DFT results

At the revPBE level, anhydrite (CaSO4) (Cmcm) (remark: doubtful) shows a hole mass (harmonic mean over directions) of 3.707 m_e.
According to LDA, monoclinic ordered GaSbSe0.5Te2.5 (Cm) has a density of states within about 0.2 eV of the Fermi level of 0.359 states/eV per atom.
At the r2SCAN level, tetragonal Ag6InSi (P4/mmm) shows a density of states within about 0.2 eV of the Fermi level of 0.269 states/eV per atom.
At the PET-OMAD-S (machine-learned potential) level, Ba3ZrTi2O9 (P4/mmm) shows a volume of 13.3 Å³/atom.
According to PBE, cubic Ir3ZnN (Pm-3m) has a formation energy of 0.49 eV/atom.
According to PBE, monoclinic GaAl2N3 (Cm) has a shortest distance from Al to its first shell of neighbours of 1.900 Å and a longest distance from Al to its first shell of neighbours of 1.920 Å.
According to PBE, trigonal ordered W0.75Mo0.25B2 (P3m1) (shear strain of +1.12% between the [11-20] and [1-100] directions) has a density of states within about 0.4 eV of the Fermi level of 0.284 states/eV per atom, an energy relative to the unstrained cell of 0.814 meV/atom and a shear stress of 2.541 GPa.
According to PBEsol, 1T-LiTiSe2 (P-3m1) has a volume of 17.8 Å³/atom.
According to rev-vdW-DF2, hexagonal Mo3SnS8 (P-6m2) ((0001) in-plane biaxial strain of +1%) has a density of states within about 0.4 eV of the Fermi level of 0.085 states/eV per atom, an energy relative to the unstrained cell of 2.503 meV/atom and a mean in-plane stress, positive in tension of 2.348 GPa.
At the PBEsol+D3 level, 2H-SnS2 (+2% [1-100] uniaxial strain, lateral dimensions fixed) (remark: without LO-TO splitting) shows a highest zone-center phonon frequency of 332 cm-1. As measured, unstrained SnS2 (P-3m1) has a highest zone-centre phonon of 339 cm⁻¹ (single crystal, room-temperature far-infrared reflectivity).
According to r2SCAN, orthorhombic NaFeAsO4 (Pnma) (remark: not the ground state) has a largest spin moment on one atom of 3.428 μB.
At the r2SCAN level, BaSrHf2O6 (P4/mmm) (+3% shear strain between [110] and [001]) (remark: doubtful) shows a hole mass (harmonic mean over directions) of 1.294 m_e.